Calculated properties

At the PET-OMat-S (machine-learned potential) level, VGeO4 (Cmmm) (remark: without LO-TO splitting) shows a highest zone-center phonon frequency of 777 cm⁻¹.
According to PBEsol, arsenopyrite iron arsenic sulfide (+6.75% shear, axes [100] and [010]) has a mean distance to the nearest neighbour of 2.206 Å, a shortest distance from S to its first shell of neighbours of 2.132 Å and a longest distance from S to its first shell of neighbours of 2.427 Å.
According to PBEsol, Sr2HfZrO6 (I4/m) (-0.8% (001) biaxial strain) has a volume of 13.4 Å³ per atom.
According to r2SCAN, Ni (nickel) (+1.5% (001) biaxial strain) has a calculated band gap of 0.00 eV. Measurements on unstrained Ni (Fm-3m) find a band gap of 0 eV (a metal, no gap).
According to LDA, h-BN (P63/mmc) (-2.4% uniaxial strain along [1-100]) has a mean electron effective mass of 0.51 electron masses.
At the PBE+D3(BJ) level, TaMoSb2Cl2 (P-6m2) shows a formation energy of -0.33 eV per atom.
At the PBEsol level, HfP2S6 (Fdd2) (-0.5% (001) biaxial strain) shows a hole mass (harmonic mean over directions) of 1.476 m_e, an energy relative to the unstrained cell of 0.135 meV/atom and a mean in-plane stress, positive in tension of -0.083 GPa.
According to r2SCAN, CoNi4Si10 (Immm) has a density of states within about 0.4 eV of the Fermi level of 0.208 states/eV per atom.
At the PET-OMAD-S (machine-learned potential) level, Cs2AgYBr6 (I4/mmm) shows a volume of 34.1 Å³ per atom.
According to revPBE, NaCl (sodium chloride) has a calculated band gap of 5.09 eV. When NaCl (Fm-3m) is measured, the band gap is 8.75 eV (rock salt, mostly low-temperature values).
At the PBE level, MgZn4O5 (R3m) shows a calculated smallest direct gap of 0.926 eV. As measured, Zn0.8Mg0.2O (alloy, Fm-3m) has a smallest direct gap of 4.73 eV (film, abstract says band gap).
At the PBE level, BiVN2F2 (Cmmm) (+6.75% shear, axes [001] and [100]) shows a density of states within about 0.2 eV of the Fermi level of 0.319 states/eV per atom, a spin polarisation near the Fermi level of 11.23 %, a largest spin moment on one atom of 1.116 μB, an energy relative to the unstrained cell of 13.51 meV/atom and a shear stress of 4.549 GPa.
According to GFN1-xTB (tight binding), SiGe (Pmma) (+0.5% biaxial strain in the (001) plane) has a lowest optical phonon at the zone centre (negative if imaginary) of 84.13 cm⁻¹.
According to LDA, Na2H2OSe (Pm) has a mean electron effective mass of 0.32 electron masses.
At the PBE level, ordered CdS0.125Se0.875 (Pm) (+1.5% shear, axes [100] and [010]) shows a calculated band gap of 0.75 eV.
According to PBEsol, Co2OS (P-6m2) (at 5 GPa) has a change in volume of -2.168 %.
According to PBEsol, Pd (palladium) (R-3m) has a density of states within about 0.2 eV of the Fermi level of 2.244 states/eV per atom and a mean Fermi velocity of 2.355 10⁵ m/s.
According to LDA, CoNiGe2 (Pmn21) (+6.75% shear, axes [001] and [010]) has a density of states within about 0.2 eV of the Fermi level of 0.396 states/eV per atom.
At the LDA level, Zn2InAlO5 (P63/mmc) (-1% (0001) biaxial strain) shows an energy relative to the unstrained cell of 2.353 meV/atom and a mean in-plane stress, positive in tension of -3.147 GPa.
At the MACE-MPA-0 (machine-learned potential) level, YLu3Ni4Sb4 (P-43m) (external pressure of 12 GPa) shows a volume of 18.9 Å³ per atom.
According to PBEsol, a sheet of BSb (boron antimonide) (in-plane εxx = εyy = +1%) has a calculated band gap of 0.34 eV.
According to PBEsol, FeCo2Ni (P4/mmm) (+2.4% (001) biaxial strain) has a lattice constant a of 2.503 Å, a lattice constant c of 6.874 Å, a density of 8.960 g/cm³, a mean distance to the nearest neighbour of 2.459 Å, a shortest distance from Fe to its first shell of neighbours of 2.483 Å and a longest distance from Fe to its first shell of neighbours of 2.503 Å.
At the PBE level, Co7PtPd6 (P4/mmm) shows a net magnetic moment of 1.12 μB per atom.
According to PBE+D3(BJ), demicheleite-(Cl) (bismuth sulfochloride) (Pnma) (under uniaxial strain of +1% in the [010] direction) has a volume of 25.2 Å³ per atom. In the lab, unstrained BiSCl (Pnma) shows a volume of 25.79 Å³/atom (diffraction).